Relaxed structures from a DFT study of Ca on La's site in La2O3 (P-3m1)

They can include metastable forms and reference structures, such as a clean host or a free molecule. Learned potentials proposed many of the starting structures, and made any amorphous part.

A periodic cell (CaLa23O36, charge -1), relaxed in r2SCAN with forces of up to 0.18 eV/Å left:
60
Lattice="7.8705 0 -6.1266 -3.9353 6.8161 -6.1266 3.9353 6.8161 6.1266" pbc="T T T"
O 1.965 5.683 -8.304
O 5.923 5.698 -8.296
O 3.939 9.088 -8.215
La 1.978 7.95 -7.652
La 5.905 7.959 -7.65
La 3.959 4.531 -7.621
O 5.805 3.461 -6.216
O -0.019 6.802 -6.106
O 3.919 6.786 -6.121
O 5.938 10.225 -6.119
La 3.933 9.089 -4.653
La 3.965 2.245 -4.608
La -1.962 5.714 -4.604
La 1.968 5.678 -4.623
La 5.905 5.653 -4.621
La -0.025 9.103 -4.618
La 7.874 9.084 -4.623
La 5.932 12.513 -4.621
Ca 7.873 2.271 -4.468
O 5.939 1.142 -3.971
O 3.926 4.525 -3.951
O 7.859 4.511 -3.969
O 5.897 7.943 -3.98
O -1.988 7.976 -3.969
O 1.961 7.962 -3.982
O 3.95 11.36 -3.981
O -0.002 4.539 -3.94
O 7.892 11.356 -3.948
O 3.944 2.247 -2.173
O 0.001 2.272 -2.154
O 1.957 5.697 -2.188
O 5.906 5.681 -2.179
O 9.814 5.684 -2.168
O 0 9.086 -2.177
O 3.936 9.087 -2.21
O 7.86 9.069 -2.186
O 1.992 12.499 -2.188
La 1.952 1.142 -1.47
La 0.005 4.526 -1.468
La 3.914 4.531 -1.499
La 7.86 4.537 -1.524
La 5.894 7.946 -1.517
La 1.967 7.958 -1.521
La 9.852 7.965 -1.466
La 0.004 11.39 -1.493
La 3.945 11.355 -1.52
O 2.065 3.466 -0.094
O 0.008 13.523 -0.089
O 5.883 3.439 0.007
O 0.029 6.803 0.02
O 3.944 6.843 -0.014
O 7.869 6.841 0.018
O 1.99 10.199 -0.015
O 5.873 10.217 -0.017
La 1.932 5.666 1.525
La 5.907 5.682 1.504
La 3.937 9.087 1.516
O 3.928 4.562 2.178
O 1.975 7.951 2.19
O 5.903 7.957 2.185

A periodic cell (CaLa23O36, charge +1), relaxed in r2SCAN with forces of up to 0.15 eV/Å left:
60
Lattice="7.8705 0 -6.1266 -3.9353 6.8161 -6.1266 3.9353 6.8161 6.1266" pbc="T T T"
O 1.89 5.747 -8.401
O 5.905 5.683 -8.349
O 3.902 9.063 -8.325
La 3.912 4.581 -7.693
La 5.866 7.926 -7.663
La 2.044 7.93 -7.489
O 5.733 3.592 -6.259
O 3.894 6.794 -6.168
O 2.038 3.431 -6.064
O 0.068 6.858 -6.124
O 1.928 10.157 -6.14
O 5.821 10.219 -6.069
O 7.341 0.431 -5.69
O 6.3 1.043 -4.77
La 3.945 2.319 -4.756
La 1.984 5.638 -4.562
La 5.925 5.64 -4.632
La -1.927 5.681 -4.586
La 0.019 9.068 -4.579
La 3.915 9.061 -4.561
La 7.854 9.056 -4.63
La 5.762 12.32 -4.641
Ca 8.128 2.403 -4.521
O 7.854 11.38 -4.075
O 7.929 4.585 -3.979
O -1.92 7.921 -3.967
O 5.882 7.925 -3.974
O -0.021 4.538 -3.932
O 3.938 4.517 -3.939
O 1.987 7.915 -3.904
O 3.788 11.324 -3.87
O 4.14 2.173 -2.372
O 5.903 5.652 -2.188
O 7.815 9.103 -2.193
O 0.025 2.244 -2.121
O 1.978 5.636 -2.125
O 9.879 5.724 -2.056
O -0.006 9.067 -2.106
O 3.949 9.091 -2.115
O 1.851 12.595 -1.955
La 2.116 1.267 -1.554
La -0.018 4.536 -1.46
La 3.968 4.483 -1.516
La 7.855 4.528 -1.548
La 1.978 7.912 -1.471
La 5.891 7.908 -1.523
La 9.796 8.044 -1.485
La -0.021 11.261 -1.491
La 3.877 11.378 -1.466
O 2.142 3.336 -0.071
O 0.011 6.795 0.001
O 7.733 6.765 0.037
O 1.998 10.202 -0.012
O 3.964 6.787 0.058
La 5.846 5.732 1.544
La 3.939 9.088 1.532
La 1.997 5.709 1.56
O 1.962 7.972 2.186
O 5.942 8.008 2.176
O 3.932 4.522 2.26

A periodic cell (CaLa23O36, charge +3), relaxed in r2SCAN with forces of up to 0.18 eV/Å left:
60
Lattice="7.8705 0 -6.1266 -3.9353 6.8161 -6.1266 3.9353 6.8161 6.1266" pbc="T T T"
O 1.897 5.741 -8.405
O 5.919 5.66 -8.333
O 3.91 9.066 -8.328
La 3.901 4.584 -7.7
La 5.848 7.911 -7.659
La 2.036 7.929 -7.485
O 5.711 3.542 -6.27
O 3.894 6.809 -6.184
O 0.087 6.836 -6.117
O 7.888 6.782 -6.093
O 1.912 10.133 -6.134
O 5.807 10.233 -6.065
O 2.062 3.433 -6.045
O 7.288 0.492 -5.656
O 6.308 1.078 -4.736
La 3.917 2.334 -4.743
La 1.988 5.64 -4.567
La -1.896 5.655 -4.581
La 5.932 5.66 -4.628
La 0.025 9.055 -4.589
La 3.912 9.063 -4.568
La 7.841 9.071 -4.645
La 5.748 12.317 -4.647
Ca 8.157 2.434 -4.524
O 7.858 11.402 -4.082
O 7.923 4.594 -3.96
O -1.927 7.909 -3.979
O 5.876 7.924 -3.967
O 0.002 4.523 -3.911
O 3.958 4.538 -3.942
O 1.983 7.911 -3.901
O 3.787 11.326 -3.879
O 4.124 2.183 -2.357
O 5.908 5.657 -2.173
O 7.798 9.115 -2.22
O 0.023 2.234 -2.126
O 1.987 5.641 -2.127
O 9.883 5.725 -2.077
O -0.015 9.045 -2.113
O 3.941 9.09 -2.108
O 1.857 12.578 -1.969
La 2.119 1.252 -1.552
La 7.87 4.53 -1.554
La 0.008 4.517 -1.457
La 3.974 4.475 -1.513
La 1.977 7.918 -1.473
La 5.882 7.919 -1.526
La 9.771 8.043 -1.524
La -0.025 11.252 -1.499
La 3.882 11.386 -1.477
O 2.12 3.342 -0.081
O 7.78 6.788 0.026
O 1.991 10.202 -0.007
O 3.97 6.786 0.085
La 2.004 5.714 1.548
La 5.838 5.722 1.539
La 3.951 9.077 1.528
O 1.955 7.982 2.183
O 5.941 7.991 2.181
O 3.935 4.509 2.252

A periodic cell (CaLa23O36, atomic moments summing to 0.9 μB), relaxed in r2SCAN with forces of up to 0.11 eV/Å left:
60
Lattice="7.8705 0 -6.1266 -3.9353 6.8161 -6.1266 3.9353 6.8161 6.1266" pbc="T T T"
O 1.921 5.787 -8.387
O 5.9 5.727 -8.328
O 3.842 9.039 -8.316
La 3.927 4.57 -7.658
La 5.847 7.965 -7.651
La 1.997 7.942 -7.435
O 5.765 3.679 -6.259
O 2.007 3.454 -6.084
O 0.025 6.836 -6.101
O 3.897 6.814 -6.119
O 7.885 6.811 -6.094
O 5.819 10.236 -6.084
O 6.115 1.089 -4.9
La 3.953 2.294 -4.7
La 5.912 5.646 -4.628
La -1.952 5.706 -4.585
La -0.026 9.097 -4.556
La 3.934 9.082 -4.552
La 7.877 9.055 -4.587
La 5.844 12.391 -4.648
Ca 7.999 2.33 -4.516
La 1.971 5.651 -4.544
O 7.91 4.541 -3.986
O 5.899 7.949 -3.952
O 7.857 11.349 -3.991
O -0.011 4.542 -3.905
O 3.917 4.506 -3.938
O 1.966 7.946 -3.925
O -1.963 7.967 -3.938
O 3.881 11.344 -3.895
O 4.101 2.179 -2.319
O 5.882 5.652 -2.211
O -0.002 2.275 -2.097
O 1.968 5.673 -2.124
O 9.824 5.718 -2.071
O -0.016 9.088 -2.098
O 3.937 9.097 -2.124
O 7.87 9.07 -2.126
O 1.934 12.543 -2.085
La 2.039 1.217 -1.518
La 3.943 4.491 -1.507
La 7.827 4.527 -1.543
La -0.037 4.561 -1.451
La 1.969 7.94 -1.469
La 5.896 7.899 -1.501
La -0.012 11.341 -1.489
La 3.918 11.381 -1.482
La 9.848 7.998 -1.397
O 2.155 3.346 -0.084
O 5.853 3.384 0.007
O 7.629 6.706 0.004
O 3.96 6.802 0.036
O 2.001 10.222 0.008
O 0.083 13.577 -0.03
La 5.875 5.716 1.539
La 3.93 9.103 1.546
La 1.965 5.705 1.562
O 1.978 7.966 2.188
O 5.923 8.015 2.186
O 3.908 4.544 2.25

A periodic cell (CaLa23O36, charge +2, atomic moments summing to 0.9 μB), relaxed in r2SCAN with forces of up to 0.13 eV/Å left:
60
Lattice="7.8705 0 -6.1266 -3.9353 6.8161 -6.1266 3.9353 6.8161 6.1266" pbc="T T T"
O 5.9 5.686 -8.289
O 1.966 5.689 -8.236
La 5.853 7.94 -7.712
La 3.932 4.542 -7.627
La 1.886 7.973 -7.58
O 3.951 7.07 -6.27
O 0.037 6.897 -6.182
O 2.02 10.185 -6.2
O 5.793 10.168 -6.221
O 6.006 3.429 -6.075
O 7.869 6.566 -5.947
Ca 7.871 2.045 -4.958
La 4.022 2.301 -4.617
La -1.99 5.657 -4.615
La 1.939 5.692 -4.607
La 5.932 5.689 -4.585
La -0.076 9.058 -4.591
La 3.931 9.081 -4.59
La 7.89 9.066 -4.62
La 5.951 12.578 -4.507
O 0 4.552 -4.003
O 3.966 4.63 -4.025
O -2.038 7.921 -3.968
O 7.853 11.339 -3.951
O 3.932 11.4 -4.01
O 5.91 7.94 -3.946
O 1.941 7.968 -3.949
O 5.99 1.163 -3.849
O 7.88 3.925 -3.517
O 7.846 2.814 -2.7
O 0.015 2.258 -2.193
O 3.924 2.322 -2.199
O 1.979 5.684 -2.187
O 5.988 5.699 -2.177
O 9.736 5.652 -2.234
O 7.901 9.108 -2.185
O -0.038 9.007 -2.101
O 3.94 9.089 -2.13
O 1.941 12.497 -2.139
La 9.863 7.936 -1.564
La 1.983 1.149 -1.548
La 0.008 4.522 -1.502
La 3.965 4.577 -1.53
La 1.981 7.95 -1.523
La 5.939 8.006 -1.503
La -0.056 11.342 -1.475
La 3.917 11.365 -1.505
La 7.867 4.75 -1.104
O 11.724 6.771 -0.054
O 1.945 3.459 0.01
O 7.933 6.894 0.004
O 1.931 10.219 -0.005
O 5.945 10.217 -0.027
O 3.905 6.713 0.058
La 2.031 5.653 1.473
La 3.956 9.094 1.497
La 5.845 5.707 1.602
O 1.99 7.933 2.126
O 5.94 7.964 2.148
O 3.933 4.501 2.228

A periodic cell (CaLa47O72, charge -1), relaxed in r2SCAN:
120
Lattice="-11.8058 -6.8161 0 0 -13.6322 0 -7.8705 0 12.2532" pbc="T T T"
O -11.808 -13.633 0.008
O -3.933 -13.632 0.008
O -7.873 -6.814 0.006
La -9.855 -14.798 1.513
La -5.9 -14.768 1.512
La -11.808 -11.363 1.512
La -7.872 -11.36 1.506
La -3.901 -11.359 1.512
La -1.954 -7.98 1.516
La -9.857 -7.922 1.513
La -5.905 -7.949 1.512
La -7.904 -4.542 1.515
La -3.936 -4.544 1.51
La -1.951 -1.109 1.514
Ca -11.806 -18.176 1.648
O -11.807 -15.921 2.165
O -7.867 -15.902 2.182
O -9.84 -12.505 2.169
O -5.895 -12.492 2.167
O -1.952 -12.487 2.164
O -11.806 -9.092 2.182
O -7.878 -9.082 2.168
O -3.94 -9.086 2.181
O -9.854 -5.671 2.165
O -5.911 -5.675 2.171
O -1.968 -5.688 2.172
O -3.928 -2.268 2.172
O -11.806 -18.176 4.041
O -13.776 -14.77 3.966
O -9.837 -14.77 3.964
O -5.898 -14.765 3.96
O -11.806 -11.364 3.961
O -7.871 -11.36 3.952
O -3.934 -11.358 3.962
O -13.771 -7.951 3.965
O -9.841 -7.952 3.964
O -5.908 -7.949 3.96
O -7.872 -4.541 3.966
O -3.936 -4.544 3.959
La -13.763 -19.305 4.603
La -11.807 -15.916 4.603
La -7.867 -15.901 4.627
La -13.773 -12.499 4.618
La -9.838 -12.499 4.614
La -5.901 -12.493 4.613
La -11.806 -9.091 4.627
La -7.874 -9.087 4.614
La -3.939 -9.087 4.627
La -9.85 -5.673 4.603
La -5.906 -5.679 4.618
La -3.932 -2.269 4.618
O -13.795 -17.029 6.142
O -11.803 -13.621 6.135
O -7.868 -13.624 6.123
O -3.948 -13.634 6.135
O -13.775 -10.228 6.123
O -9.833 -10.23 6.123
O -5.912 -10.226 6.123
O -11.806 -6.838 6.141
O -7.863 -6.825 6.135
O -3.938 -6.813 6.123
O -9.819 -3.396 6.141
O -5.899 -3.408 6.122
La -15.747 -18.18 7.641
La -13.78 -14.776 7.633
La -9.841 -14.765 7.639
La -15.741 -11.36 7.636
La -11.801 -11.373 7.645
La -7.872 -11.36 7.649
La -13.764 -7.953 7.633
La -9.834 -7.953 7.639
La -5.918 -7.951 7.645
La -11.807 -4.544 7.622
La -7.875 -4.537 7.632
La -5.895 -1.125 7.644
O -15.754 -15.905 8.294
O -11.81 -15.908 8.288
O -13.779 -12.501 8.291
O -9.832 -12.496 8.308
O -5.909 -12.491 8.309
O -15.735 -9.09 8.291
O -11.799 -9.098 8.294
O -7.874 -9.095 8.309
O -13.77 -5.68 8.288
O -9.841 -5.675 8.287
O -5.905 -5.674 8.291
O -7.865 -2.262 8.293
O -15.737 -18.189 10.077
O -17.724 -14.757 10.08
O -13.77 -14.769 10.079
O -9.853 -14.766 10.076
O -15.742 -11.359 10.08
O -11.81 -11.376 10.08
O -7.872 -11.36 10.095
O -17.693 -7.946 10.079
O -13.775 -7.947 10.079
O -9.83 -7.939 10.076
O -11.807 -4.544 10.074
O -7.874 -4.547 10.078
La -15.761 -15.912 10.748
La -11.806 -15.904 10.742
La -17.712 -12.495 10.745
La -13.773 -12.498 10.744
La -15.74 -9.084 10.744
La -11.79 -9.098 10.748
La -13.774 -5.679 10.742
La -9.839 -5.679 10.742
La -7.869 -2.252 10.746
La -17.727 -19.3 10.787
La -9.821 -12.487 10.786
La -7.874 -9.107 10.787
O -17.63 -16.995 12.182
O -15.732 -13.627 12.25
O -9.917 -10.177 12.182
O -7.872 -0.091 12.183
O -17.71 -10.234 12.251
O -13.783 -10.217 12.25
O -11.815 -6.81 12.251
O -13.765 -3.403 12.252
O -9.839 -3.418 12.25

A periodic cell (CaLa47O72, charge +1), relaxed in r2SCAN with forces of up to 0.10 eV/Å left:
120
Lattice="-11.8058 -6.8161 0 0 -13.6322 0 -7.8705 0 12.2532" pbc="T T T"
O -7.875 -13.581 -0.001
O -2.143 -10.154 0.02
O -3.908 -13.553 0.12
O -5.853 -10.242 0.078
O -1.956 -3.362 0.058
O -0.867 -12.902 0.702
La -4.022 -11.266 1.401
La -2.013 -1.294 1.437
La -9.828 -14.715 1.531
La -5.899 -14.721 1.515
La -11.805 -11.358 1.53
La -7.887 -11.335 1.524
La -1.975 -7.965 1.516
La -5.922 -7.922 1.517
La -3.952 -4.565 1.518
La -7.872 -4.509 1.52
Ca -11.546 -17.927 1.568
La -9.828 -7.918 1.555
O -9.814 -5.649 2.145
O -7.861 -15.865 2.176
O -11.785 -15.786 2.175
O -9.842 -12.458 2.207
O -5.92 -12.448 2.17
O -11.809 -9.082 2.18
O -7.888 -9.061 2.175
O -3.978 -9.053 2.186
O -5.916 -5.661 2.182
O -1.974 -5.672 2.178
O -3.967 -2.293 2.167
O -3.759 -11.438 3.78
O -13.802 -7.775 3.812
O -11.935 -18.19 3.873
O -13.794 -14.758 3.966
O -9.829 -14.739 3.998
O -5.894 -14.722 3.951
O -11.828 -11.324 3.995
O -7.862 -11.335 3.983
O -9.85 -7.924 3.965
O -5.918 -7.934 3.971
O -7.889 -4.51 3.983
O -3.941 -4.518 3.973
La -11.818 -15.9 4.587
La -7.857 -15.864 4.621
La -13.792 -12.491 4.615
La -9.84 -12.46 4.638
La -5.853 -12.449 4.589
La -7.879 -9.066 4.628
La -3.939 -9.105 4.595
La -11.848 -9.029 4.601
La -5.913 -5.663 4.623
La -9.902 -5.632 4.564
La -3.929 -2.223 4.605
La -13.747 -19.282 4.865
O -15.734 -20.402 6.125
O -9.925 -17.061 6.115
O -13.809 -17.039 6.132
O -11.834 -13.626 6.144
O -5.795 -10.26 6.068
O -9.846 -10.175 6.125
O -13.804 -10.078 6.101
O -11.834 -6.79 6.098
O -7.873 -6.8 6.145
O -3.943 -6.815 6.122
O -5.888 -3.353 6.125
O -7.839 -13.598 6.153
La -13.789 -14.722 7.618
La -9.873 -14.737 7.631
La -7.87 -11.356 7.641
La -15.777 -11.3 7.626
La -11.815 -11.322 7.615
La -9.82 -7.949 7.617
La -5.887 -7.914 7.634
La -7.892 -4.554 7.593
La -5.936 -1.089 7.634
La -15.746 -18.127 7.679
La -13.794 -7.949 7.686
La -11.78 -4.512 7.674
O -15.737 -15.864 8.325
O -11.829 -15.877 8.311
O -9.852 -12.464 8.259
O -5.898 -12.455 8.332
O -13.804 -12.44 8.259
O -11.806 -9.056 8.293
O -7.842 -9.087 8.277
O -15.786 -9.037 8.329
O -13.764 -5.659 8.29
O -9.847 -5.681 8.298
O -5.907 -5.646 8.28
O -7.903 -2.267 8.265
O -7.892 -4.542 10.045
O -15.73 -18.138 10.103
O -17.715 -14.737 10.084
O -13.768 -14.706 10.094
O -9.862 -14.741 10.111
O -15.758 -11.304 10.083
O -11.836 -11.34 10.062
O -7.886 -11.341 10.106
O -17.772 -7.905 10.12
O -13.802 -7.941 10.113
O -9.814 -7.946 10.073
O -11.785 -4.514 10.103
La -11.842 -15.887 10.73
La -17.722 -12.469 10.743
La -13.819 -12.445 10.711
La -11.794 -9.053 10.732
La -9.829 -5.7 10.746
La -7.896 -2.317 10.679
La -17.681 -19.238 10.752
La -15.74 -15.859 10.765
La -9.877 -12.436 10.752
La -7.85 -9.068 10.752
La -15.8 -9.035 10.759
La -13.766 -5.656 10.754
O -17.693 -16.992 12.242
O -13.766 -17.011 12.231
O -17.731 -10.22 12.234
O -19.611 -6.947 12.163
O -15.747 -6.795 12.243
O -11.818 -6.787 12.236
O -7.866 -6.753 12.234

A periodic cell (CaLa47O72, atomic moments summing to 0.9 μB), relaxed in r2SCAN:
120
Lattice="-11.8058 -6.8161 0 0 -13.6322 0 -7.8705 0 12.2532" pbc="T T T"
O -5.863 -10.24 0.039
O -1.956 -3.394 0.015
O -1.768 -12.521 1.312
La -3.923 -11.341 1.417
La -9.846 -14.776 1.506
La -5.912 -14.758 1.491
La -11.801 -11.373 1.508
La -7.859 -11.366 1.499
La -5.896 -7.961 1.497
La -1.95 -7.97 1.498
La -9.824 -7.939 1.528
La -3.944 -4.562 1.504
La -7.883 -4.54 1.509
La -1.989 -1.234 1.463
Ca -11.667 -18.09 1.578
O -11.792 -15.884 2.16
O -7.881 -15.903 2.174
O -9.835 -12.495 2.165
O -5.873 -12.469 2.152
O -11.804 -9.089 2.162
O -7.87 -9.088 2.161
O -3.938 -9.107 2.165
O -9.823 -5.684 2.158
O -5.907 -5.688 2.166
O -1.972 -5.676 2.172
O -3.957 -2.294 2.172
O -3.791 -11.435 3.815
O -11.873 -18.209 3.933
O -7.852 -11.367 3.943
O -5.895 -7.966 3.947
O -13.788 -7.853 3.864
O -13.776 -14.772 3.973
O -9.836 -14.759 3.96
O -5.905 -14.747 3.955
O -11.813 -11.348 3.957
O -9.837 -7.957 3.96
O -7.872 -4.54 3.968
O -3.941 -4.54 3.961
La -11.799 -15.924 4.577
La -7.87 -15.892 4.611
La -13.78 -12.498 4.608
La -9.836 -12.486 4.61
La -5.855 -12.476 4.578
La -11.828 -9.072 4.602
La -7.864 -9.098 4.608
La -3.925 -9.125 4.585
La -9.864 -5.663 4.572
La -5.903 -5.692 4.605
La -3.939 -2.256 4.601
La -13.731 -19.31 4.766
O -5.828 -10.276 6.045
O -13.799 -17.067 6.116
O -9.868 -17.04 6.096
O -11.796 -13.605 6.131
O -7.864 -13.62 6.147
O -3.933 -13.603 6.12
O -9.835 -10.233 6.103
O -13.802 -10.14 6.085
O -11.833 -6.825 6.094
O -7.858 -6.823 6.12
O -3.942 -6.816 6.114
O -5.903 -3.379 6.122
La -15.748 -18.167 7.649
La -13.8 -14.748 7.598
La -9.861 -14.733 7.641
La -11.791 -11.361 7.637
La -7.886 -11.377 7.643
La -15.76 -11.331 7.625
La -9.825 -7.945 7.597
La -5.907 -7.935 7.624
La -11.793 -4.513 7.646
La -7.877 -4.54 7.592
La -5.934 -1.107 7.639
La -13.785 -7.964 7.661
O -15.765 -15.899 8.274
O -11.819 -15.877 8.281
O -13.785 -12.466 8.254
O -9.841 -12.481 8.299
O -5.909 -12.477 8.321
O -15.782 -9.06 8.308
O -11.802 -9.085 8.268
O -7.861 -9.107 8.259
O -13.761 -5.677 8.271
O -9.841 -5.659 8.252
O -5.906 -5.664 8.272
O -7.894 -2.268 8.285
O -13.815 -14.759 10.013
O -9.823 -7.9 9.995
O -7.88 -4.542 10.049
O -15.729 -18.169 10.074
O -17.726 -14.746 10.065
O -9.851 -14.734 10.122
O -11.806 -11.37 10.099
O -7.894 -11.36 10.114
O -15.753 -11.336 10.073
O -17.759 -7.919 10.128
O -13.804 -7.944 10.084
O -11.802 -4.526 10.07
La -15.767 -15.891 10.734
La -11.857 -15.866 10.726
La -17.713 -12.488 10.732
La -13.786 -12.506 10.719
La -15.778 -9.067 10.748
La -11.775 -9.063 10.72
La -7.904 -9.078 10.748
La -13.765 -5.672 10.738
La -9.843 -5.679 10.719
La -7.9 -2.308 10.71
La -17.696 -19.245 10.765
La -9.843 -12.457 10.838
O -9.945 -9.961 12.109
O -17.659 -17.029 12.206
O -13.775 -17.025 12.229
O -11.988 -13.716 12.202
O -15.741 -13.621 12.237
O -17.717 -10.234 12.234
O -15.742 -6.812 12.247
O -11.812 -6.794 12.227
O -7.887 -6.796 12.236
O -7.859 -0.042 12.228

A periodic cell (CaLa47O72, charge +2, atomic moments summing to 0.9 μB), relaxed in r2SCAN:
120
Lattice="-11.8058 -6.8161 0 0 -13.6322 0 -7.8705 0 12.2532" pbc="T T T"
O -9.874 -16.978 0.023
O -9.828 -10.21 0
O -1.889 -10.175 0.034
O -3.862 -6.871 0.039
O -7.968 -13.676 0.086
O -11.796 -13.921 0.222
Ca -11.799 -18.426 1.193
La -5.912 -14.755 1.515
La -9.783 -14.743 1.501
La -11.803 -11.352 1.516
La -3.868 -11.354 1.511
La -7.862 -11.342 1.514
La -5.902 -7.951 1.522
La -9.839 -7.941 1.526
La -2.016 -7.935 1.489
La -7.941 -4.543 1.514
La -3.956 -4.519 1.502
La -1.963 -1.12 1.513
O -5.879 -12.48 2.143
O -5.928 -5.671 2.141
O -1.981 -5.665 2.144
O -7.869 -15.899 2.193
O -9.832 -12.476 2.171
O -1.903 -12.499 2.192
O -11.806 -9.09 2.172
O -7.861 -9.075 2.19
O -3.932 -9.077 2.187
O -9.9 -5.685 2.203
O -3.947 -2.25 2.166
O -11.789 -16.537 2.619
O -11.821 -17.652 3.429
O -13.691 -14.758 3.918
O -9.92 -14.759 3.937
O -11.81 -11.336 3.936
O -3.932 -11.339 3.936
O -7.875 -4.531 3.944
O -3.952 -4.529 3.941
O -5.921 -14.753 3.971
O -7.854 -11.354 3.962
O -13.778 -7.957 3.963
O -9.829 -7.956 3.983
O -5.883 -7.935 3.985
La -13.821 -19.325 4.602
La -7.901 -15.89 4.611
La -13.786 -12.461 4.597
La -9.833 -12.462 4.607
La -5.885 -12.479 4.599
La -11.808 -9.079 4.603
La -7.854 -9.086 4.625
La -3.9 -9.072 4.612
La -9.795 -5.688 4.61
La -5.912 -5.655 4.599
La -3.946 -2.261 4.609
La -11.813 -15.695 5.001
O -11.817 -6.514 5.926
O -13.699 -17.078 6.039
O -9.93 -17.08 6.04
O -15.66 -20.387 6.051
O -7.92 -13.66 6.148
O -15.676 -13.619 6.15
O -11.818 -13.556 6.119
O -13.778 -10.236 6.12
O -9.839 -10.239 6.124
O -5.865 -10.221 6.135
O -7.939 -6.742 6.091
O -5.927 -3.404 6.133
La -15.753 -18.174 7.636
La -7.862 -11.359 7.63
La -15.727 -11.345 7.634
La -11.794 -11.308 7.63
La -5.875 -7.962 7.64
La -13.814 -7.927 7.643
La -9.786 -7.938 7.648
La -5.937 -1.169 7.627
La -13.817 -14.684 7.727
La -9.792 -14.725 7.709
La -7.859 -4.574 7.662
La -11.821 -4.541 7.656
O -11.82 -15.855 8.231
O -11.805 -9.003 8.228
O -15.722 -15.904 8.302
O -9.843 -12.478 8.311
O -5.893 -12.524 8.261
O -13.749 -12.444 8.343
O -15.74 -9.069 8.276
O -7.855 -9.08 8.257
O -13.789 -5.669 8.316
O -9.85 -5.666 8.317
O -5.889 -5.679 8.287
O -7.889 -2.314 8.311
O -15.764 -18.173 10.088
O -17.699 -14.755 10.068
O -9.837 -14.76 10.085
O -13.793 -14.718 10.128
O -15.732 -11.362 10.101
O -7.855 -11.378 10.075
O -11.78 -11.298 10.084
O -17.722 -7.978 10.052
O -13.778 -7.931 10.086
O -9.815 -7.934 10.071
O -11.823 -4.528 10.117
O -7.862 -4.609 10.155
La -17.71 -19.353 10.713
La -17.661 -12.496 10.737
La -9.836 -12.487 10.74
La -11.801 -9.04 10.729
La -9.88 -5.664 10.742
La -15.753 -15.911 10.765
La -11.816 -15.879 10.754
La -13.722 -12.429 10.776
La -15.746 -9.079 10.752
La -7.856 -9.114 10.768
La -13.811 -5.657 10.758
La -7.87 -2.293 10.777
O -13.786 -17.013 12.233
O -11.766 -13.593 12.232
O -13.768 -10.198 12.232
O -15.781 -6.818 12.242
O -9.855 -3.384 12.241
O -7.86 -0.036 12.2

A periodic cell (CaLa23O36, charge +2, atomic moments summing to 0.9 μB), relaxed in r2SCAN with forces of up to 0.26 eV/Å left:
60
Lattice="7.8705 0 -6.1266 -3.9353 6.8161 -6.1266 3.9353 6.8161 6.1266" pbc="T T T"
O 1.902 5.791 -8.434
O 5.892 5.592 -8.263
O 3.904 9.037 -8.329
La 3.833 4.589 -7.722
La 5.866 7.886 -7.634
La 2.038 7.949 -7.444
O 5.783 3.501 -6.227
O 3.896 6.781 -6.155
O 2.045 3.44 -6.079
O 0.065 6.835 -6.114
O 1.939 10.173 -6.136
O 5.794 10.252 -6.056
O 7.421 0.463 -5.746
O 6.399 1.139 -4.936
La 3.883 2.31 -4.725
La 5.735 12.36 -4.681
La 2.005 5.653 -4.561
La 5.931 5.677 -4.617
La 0.033 9.056 -4.552
La 7.843 9.075 -4.646
Ca 8.241 2.419 -4.505
La -1.895 5.639 -4.549
La 3.923 9.091 -4.544
O 7.825 11.414 -4.082
O 7.914 4.583 -3.993
O 5.882 7.938 -3.967
O 0.026 4.53 -3.903
O 3.959 4.51 -3.945
O -1.875 7.867 -3.917
O 1.998 7.925 -3.89
O 3.796 11.36 -3.865
O 4.132 2.165 -2.359
O 5.912 5.676 -2.186
O 7.819 9.131 -2.211
O 0.015 2.235 -2.111
O 2.006 5.637 -2.113
O 9.86 5.712 -2.072
O -0.009 9.059 -2.078
O 3.948 9.116 -2.097
O 1.845 12.595 -1.954
La 7.843 4.505 -1.561
La 9.778 8.009 -1.553
La 2.103 1.253 -1.539
La 0.05 4.527 -1.458
La 3.992 4.491 -1.517
La 1.989 7.919 -1.454
La 5.889 7.933 -1.514
La -0.03 11.264 -1.496
La 3.876 11.403 -1.458
O 2.114 3.332 -0.037
O 0.001 6.795 0.002
O 2.005 10.225 0.028
O 3.966 6.792 0.061
O 7.776 6.797 0.059
La 1.994 5.697 1.535
La 5.828 5.727 1.543
La 3.926 9.09 1.531
O 1.947 7.966 2.163
O 5.927 8.005 2.183
O 3.93 4.514 2.252
